Calculated properties

## Ga2Te2Se (Cc)
GLLB-SC results
computed band-gap energy: 2.2 eV
experiment: Ga2Te2Se (defect zincblende with ordered vacancy planes, F-43m): band gap = 1.22 eV (optical transmission and reflectance)

## Al3IrLa, (100) slab, about 9 Å thick, with germanium in place of the outermost aluminum
rMS-RPBEl results
computed band-gap energy: 0.0 eV

## Zr2HfS3Te3 (P1), two-dimensional crystal, 3 ML
HSE06+D3(BJ) results
remark: doubtful
computed band-gap energy: 0.2 eV

## Cu2TiF8 (P-3m1)
PBEsol results
computed band-gap energy: 0.0 eV

## Al3YO6(001) surface (C2/c), 10.2 Å thin film
r2SCAN+D3(BJ)-ATM results
computed band-gap energy: 4.4 eV

## GaCuNb4C2(11-20) surface (P-6m2), 6.2 Å thin film
PBEsol results
computed band-gap energy: 0.0 eV

## CoRhMgSi (F-43m)
HSE06 results
computed band-gap energy: 0.0 eV

## MgY2Ag (P4/mmm), (110) surface, 10.4 Å film
r2SCAN results
computed band-gap energy: 0.0 eV

## SnMoO4 (I41md), (110) surface, 4.7 Å film
HSE06 results
remark: not the ground state
computed band-gap energy: 3.8 eV

## Cu2I3(010) surface (Cc), 18.4 Å thin film
r2SCAN+SOC results
computed band-gap energy: 0.0 eV

## Zn2RhIr2Y3Mg (Amm2)
SG4 results
computed band-gap energy: 0.0 eV

## SrMgPtGa2 (Imm2)
LDA results
computed band-gap energy: 0.0 eV

## Cd4S3Se(010) surface (Pmn2_1), 14.4 Å thin film
HISS results
computed band-gap energy: 2.5 eV

## RhAuIn4 (P4/mmm), (101) surface, 11.1 Å film
HSEsol results
computed band-gap energy: 0.0 eV

## AlPtU (P-62m)
HSE06 results
computed band-gap energy: 0.0 eV
experiment: band gap = 0 eV (a metal, no gap)

## α-PbCl2(001) surface, 10.0 Å thin film
HSE06 results
computed band-gap energy: 3.8 eV
experiment: bulk PbCl2 (orthorhombic, Pnma): band gap = 4.86 eV (5 K, from n=1 and n=2 excitons, assumed hydrogenic, exciton series)